Computed values

Sc₄Rh₂PtAu [R3̄m, #166] by r²SCAN => modulus of rigidity 40.1 GPa, tensile modulus 110 GPa, Poisson coefficient 0.37, ρ 9.18 g/cm3, inverse volume compressibility 139 GPa, universal anisotropy index (5G_V/G_R + K_V/K_R − 6) 0.39
Cm₆OsBr₁₀ [P1̄, #2] by r2SCAN+rVV10 => calculated E_gap 0.27 eV
Cs2Li2GeCl6 [C2/m] by r2SCAN+rVV10 => m_e* 0.67 m_e
CaAg₂Au₂ [I4/mmm, #139] by r²SCAN => Ag 4d orbital occupancy per atom 9.9, occupied Ag 4d band centre relative to E_F -4.68 eV, Au 5d orbital occupancy per atom 9.8, occupied Au 5d band centre relative to E_F -4.60 eV
SrAgZn [Pnma, #62] by r²SCAN => real part of the dielectric function at 633 nm -9.4, imaginary part of the dielectric constant at a wavelength of 633 nm 16
Li2O2 [R3m] by r²SCAN => mean atomic volume 8.1 Å³/atom; vs measured: Li2O2 (P63/mmc): volume 8.47 Å³/atom (diffraction)
Y₆RhPd₂ [Immm, #71] by r²SCAN => unscreened free-electron (Drude) plasma energy 1.78 eV, lowest principal unscreened plasma frequency 1.58 eV, first (lowest) plasmon energy 11.13 eV, Q_LSP (−ε′/ε″) at 633 nm 0.08, solar absorptivity of the opaque material 44 %, VLT (10 nm film) 25 %
BaCa₂PtO₅ [Immm, #71] by r²SCAN => ⟨V_Bader⟩(Ba) 23.4 Å³, ⟨V_Bader⟩(Ca) 11.8 Å³, ⟨V_Bader⟩(Pt) 11.7 Å³, ⟨V_Bader⟩(O) 13.6 Å³
Mn₂PdO₆ [P3̄1m, #162] by r2SCAN+U+rVV10 => largest on-site spin moment (sphere-integrated) 2.66 μB
Cs₂Ag₂PuTe₄ [C2/m, #12] by r2SCAN+rVV10 => Cs 5p orbital occupancy per atom 6.0, barycentre of the filled part of the Cs 5p band referenced to the valence band edge E_v -8.74 eV, Ag 4d orbital occupancy per atom 9.9, barycentre of the filled part of the Ag 4d band referenced to the valence band edge E_v -3.93 eV, Pu 6d orbital occupancy per atom 2.4, Pu 5f orbital occupancy per atom 5.2
Ba₅PtSe₄ [I4/mmm, #139] by r2SCAN+rVV10 => m_h* (ab plane) 0.53 m_e, hole effective mass along the c axis 38 m_e
MgV5O10 [P1] by r2SCAN+U => hole effective density of states (Nv) at room temperature 1.1e+20 per cm³, E(VB) − E(VB−1) in the spin channel of the valence-band maximum 0.38 eV, energy offset to the valence-band maximum of the other spin channel 2.46 eV
La2GaSi2 [C2/m] by r²SCAN => imaginary part of the interband dielectric function at 3 eV 14, imaginary part of the interband dielectric function at 5 eV 8.6
Eu2AlSbO7 [Imma] by r²SCAN => mean atomic volume 12.1 Å³/atom
Ba₃B₂S₆ [C2/m, #12] by r2SCAN+rVV10 => ⟨V_Bader⟩(Ba) 27.4 Å³, ⟨V_Bader⟩(B) 4.3 Å³, ⟨V_Bader⟩(S) 32.3 Å³
MgZnTeSe [R3m, #160] by r2SCAN+rVV10 shifted to the HSE06 gap => RI (long-wavelength limit) 2.41, clamped-ion dielectric permittivity ε(∞) 5.82, index of refraction n for 589 nm light 2.58, long-wavelength refractive-index anisotropy 0.053, 589 nm birefringence 0.090, direct optical absorption onset E_onset at 1 μm⁻¹ 2.61 eV